DFT results

[DFT (PBEsol)] kesterite Cu2ZnGeTe4, point defect Li_Zn, on 1 of 5 sublattice sites (remark: doubtful): substitution energy = -0.54 eV
[DFT (PBE)] trigonal Y3C2I (space group P-3m1, #164), point defect V_Y (q = 0) (6-fold site), 24-atom supercell, referenced to the pure elements: formation energy = 7.26 eV
[PBEsol+D3] rhombohedral lanthanum gallate (remark: doubtful: it includes the strain energy of another functional's geometry): formation energy = -2.87 eV/atom
[DFT (PBEsol)] orthorhombic CdZnSSe (space group Pmc21, #26), point defect Se_S (q = 0), 32-atom supercell, referenced to the pure elements: formation energy = 0.19 eV
[DFT-LDA] orthorhombic germanium selenide, two-dimensional crystal, 3-layer-thick film: electron affinity = 3.85 eV; vs measured: GeSe (Pnma): electron affinity 4.27 eV (ionisation energy less the band gap)
[rev-vdW-DF2] AlSe (space group P-6m2), P substituting for Se (site 2 of 2), 1 in 16 (remark: doubtful: the moment doesn't fit the electron count, so bands are partly filled on this k-mesh): net spin moment of the cell = 0.555 μB, largest spin moment on one atom = 0.060 μB
[MACE-MPA-0 (machine-learned potential)] wurtzite gallium nitride (space group P63mc, #186): formation energy = -0.54 eV/atom; vs measured: formation enthalpy -37.7 kcal/mol (N2 equilibrium pressure)
[DFT-LDA] monoclinic ordered Zr0.5Ti0.5Se2 (space group P2/m, #10), point defect Zr_Ti (q = 0), 24-atom host supercell: density of states within about 0.4 eV of the Fermi level = 0.257 states/eV per atom
[SCC-DFTB (tight binding)] rhombohedral silver (Ag) (space group R-3m, #166), (11-20) surface plane, t_film = 4.3 Å: surface energy = 1.24 J/m2; vs measured: Ag (Fm-3m): mean surface energy 1.14 J/m² (crystal-vapour)
[DFT (PBE)] monoclinic Zr6Co4GeSi5 (space group Cm, #8), point defect Si_i (q = 0), 48-atom host supercell: density of states within about 0.4 eV of the Fermi level = 0.695 states/eV per atom
[DFT (PBEsol)] orthorhombic SnWO5 (space group Pmc21, #26), point defect Al_Sn, on 1 of 4 sublattice sites: lattice constant a = 3.754 Å, lattice constant b = 7.759 Å, lattice constant c = 6.236 Å, mean distance from the doped site to its 6 nearest neighbours = 1.932 Å, change in volume per atom = -1.532 %
[DFT (PBE)] Tl2CrMnCl6 (space group P4/mmm), O substituting for Cl (next to 2 Cr), 16.7% O: density of states within about 0.4 eV of the Fermi level = 0.251 states/eV per atom, net spin moment of the cell = 8 μB, largest spin moment on one atom = 4.198 μB
[rigid-ion Morse (force field)] orthorhombic MgGe2O5 (space group Cmcm, #63): volume = 10.8 Å³/atom
[PW91] trigonal ordered Ga0.5Al0.5P (space group P3m1, #156), (11-20) surface plane, t_film = 9.7 Å (remark: doubtful: it includes the strain energy of another functional's geometry): surface energy = 0.78 J/m2
[HSE06 hybrid DFT] BiSbI6, two-dimensional crystal: electron affinity = 3.71 eV
[WC] rutile (titanium dioxide), (100) surface plane, t_film = 4.6 Å: calculated smallest direct gap = 3.082 eV; vs measured: bulk TiO2 (rutile, P42/mnm): smallest direct gap 3.2 eV